sodium orthothioborate [C2/c, no. 15] by DFT-HSE06 -> computed Eg 3.61 eV
baddeleyite (zirconia) by G0W0 with spin-orbit coupling -> computed Eg 5.57 eV; vs lab value: band gap 5.5 eV
MgNi₄O₈ [R3̄m, no. 166] by r2SCANh -> computed Eg 1.44 eV
ZrSe₅ [Cmcm, no. 63] by DFT-HSE06 -> computed Eg 0.00 eV
chalcopyrite copper indium telluride by DFT-HSE06 -> computed Eg 1.02 eV; vs lab value: band gap 1.01 eV (chalcopyrite)
MnFeSiO4 [Pnma] by r2SCAN+U -> computed Eg 2.66 eV
PbPdO2 [Imma] by HSE06 with spin-orbit coupling -> computed Eg 0.85 eV
CuZn₂InSe₄ [I4̄2m, no. 121] by DFT-HSE06 -> computed Eg 1.44 eV
AgZnGaTe₃ [C222₁, no. 20] by DFT-HSE06 -> computed Eg 1.39 eV
MgZnSn [F-43m] by DFT-HSE06 -> computed Eg 0.00 eV
stannite CuZn₂GaSe₄ [I4̄2m, no. 121] by DFT-HSE06 -> computed Eg 1.76 eV
palladium selenite [P2₁/m, no. 11] by G0W0 with spin-orbit coupling -> computed Eg 2.68 eV; vs lab value: PdSeO3 (P21/m): optical gap 2.71 eV (nanostructure, 2 layers, UV-vis absorption)
silicon tetrafluoride [I4̄3m, no. 217] by DFT-r2SCAN -> computed Eg 8.90 eV
AlTa₃O₉ [C2/c, no. 15] by DFT-HSE06 -> computed Eg 5.00 eV
CaY2Te2Se2 [P2/m] by DFT-r2SCAN -> computed Eg 1.40 eV
KYBeF₆ [P2₁/m, no. 11] by DFT-r2SCAN -> computed Eg 8.40 eV
delta-potassium hexafluoroaluminate by GW (G₀W₀@r2SCAN) -> computed Eg 11.44 eV
Ba5Y3S8 [R-3m] by DFT-r2SCAN -> computed Eg 0.00 eV
Ca₇Ge₃N₂ [I4/mmm, no. 139] by DFT-r2SCAN -> computed Eg 0.00 eV
LiMnVO₄ [Cmcm, no. 63] by r2SCAN+U -> computed Eg 2.49 eV
Li₂SbF₅ [Cm, no. 8] by DFT-HSE06 -> computed Eg 6.55 eV
Ba₂Bi₂O₂Te₃ [C2/m, no. 12] by DFT-HSE06 -> computed Eg 1.70 eV
SiSeS [Ima2] by DFT-HSE06 -> computed Eg 3.21 eV
Cu6CrO8 [P-1] by DFT-r2SCAN -> computed Eg 0.00 eV
GaSiO₃ [P1, no. 1] by DFT-HSE06 -> computed Eg 5.19 eV
strontium selenate [I4₁/a, no. 88] by DFT-r2SCAN -> computed Eg 4.57 eV
Ra3Si4P6 [P21/m] by DD-r2SCANH with spin-orbit coupling -> computed Eg 1.40 eV
ZnGeAsP [I2₁2₁2₁, no. 24] by DFT-HSE06 -> computed Eg 1.65 eV
HgCdSeS [R3m, no. 160] by G0W0 with spin-orbit coupling -> computed Eg 0.53 eV
KSmO₂ [R3̄m, no. 166] by DFT-HSE06 (remark: 4f levels left out) -> computed Eg 5.28 eV
BaSrFe₄O₈ [P3̄1m, no. 162] by r2SCAN+U -> computed Eg 3.66 eV
YI₂Cl [C2/m, no. 12] by r2SCAN+rVV10 -> computed Eg 3.14 eV